PBEsol gives intermetallic Fe$_{2}$RuNi (space group P2/m) a formation energy of 0.13 eV per atom.
Measurements on unstrained Si (4-layer polytype, P63/mmc) find a band gap of 1.2 eV (optical transmission). LDA predicts that 2H-Si ((0001) in-plane biaxial strain of +1.2%) has a theoretical bandgap of 0.26 eV.
PBE+D3(BJ) predicts that W3MoS8 (space group P-6m2) (+2.4% uniaxial strain along [0001], other dimensions held) has a min. optical phonon freq. at Γ (imag. as negative) of 17.19 cm-1 and a direction-averaged optical dielectric constant of 11.46.
PBEsol predicts that phenacite-type Ge$_{3}$N$_{4}$ (+1% equibiaxial strain in (0001), other strain components zero) has a mean nearest-neighbour (NN) spacing of 1.848 angstrom, a minimum first-shell distance around Ge of 1.848 angstrom and a largest Ge–ligand distance in the first coordination shell of 1.863 angstrom.
PBEsol predicts that WMo$_{3}$O$_{12}$ (tungsten molybdenum oxide) (space group Pm) (remark: doubtful: it includes the strain energy of another functional's geometry) has a formation energy of -2.03 eV per atom.
HSE06 predicts that BiMnS$_{3}$ (bismuth manganese sulfide) (space group C2/m) has a theoretical E$_{g}$^dir of 1.048 eV and a largest single-site spin moment (m$_{max}$) of 3.423 μB.
PBEsol gives GeSi$_{7}$ (space group Pmm2) (pressure: 2 GPa) a largest Ge–ligand distance in the first coordination shell of 2.379 angstrom and a ΔV/V of -2.079 %.
r2SCAN gives MoSiC$_{2}$ (space group P6$_{3}$mc) a min. optical phonon freq. at Γ (imag. as negative) of 86.15 cm-1.